Formula & Space group & Case & Theory & Mean atomic volume [A^3/atom] & measured \\
\hline
CsNaS & P4/nmm & - & r2SCAN+D3(BJ) & 29.6 & volume = 30.43 Å³/atom (diffraction) \\
Nb$_{3}$Pd$_{2}$ & I4/mmm, no. 139 & -1.5% biaxial strain in the (001) plane & PET-OMat-S (machine-learned potential) & 16.6 & - \\
CrPd$_{2}$Ni$_{3}$P$_{3}$ & Amm2, no. 38 & - & rVV10 & 12.6 & - \\
K$_{2}$NaInBr$_{4}$ & P2/m, no. 10 & - & r2SCAN meta-GGA & 34.0 & - \\
CuAlTe2 & I-42d & - & DFT (PBEsol) & 26.8 & - \\
LaPt$_{4}$Zn & Cmmm, no. 65 & - & MACE-MPA-0 (machine-learned potential) & 18.7 & - \\
cristobalite-type aluminum orthophosphate & I-4, no. 82 & - & HSE06 hybrid DFT & 16.0 & AlPO4 (P3121): volume = 12.89 Å³/atom (diffraction) \\
Cu$_{5}$NiSn$_{3}$Sb$_{3}$ & R3, no. 146 & - & r2SCAN meta-GGA & 18.6 & - \\
Sc2AgGa3 & Pmm2 & - & vdW-DF3-opt1 & 17.6 & - \\
MnFeAl$_{2}$ & Fm-3m, no. 225 & - & HSE12s & 14.7 & - \\
Ca$_{3}$In$_{2}$As$_{4}$ & C2/m, no. 12 & - & SOGGA11 & 29.8 & - \\
PbCl4 & I-42m & at 6 GPa & r2SCAN+D3(BJ) & 23.7 & PbCl4 (C2/c) at ambient pressure: volume = 30.40 Å³/atom (150 K, diffraction) \\
Pb2SnBr6 & R-3m & - & DFT-LDA & 32.2 & - \\
RhPSe & P2$_{1}$3, no. 198 & - & PET-OMat-S (machine-learned potential) & 16.6 & - \\
Cs$_{2}$NaAlBr$_{3}$F$_{3}$ & Fmm2, no. 42 & - & MS0 & 27.9 & - \\
Ga2SSe2 & Imm2 & - & vdW-DF3-opt1 & 23.4 & - \\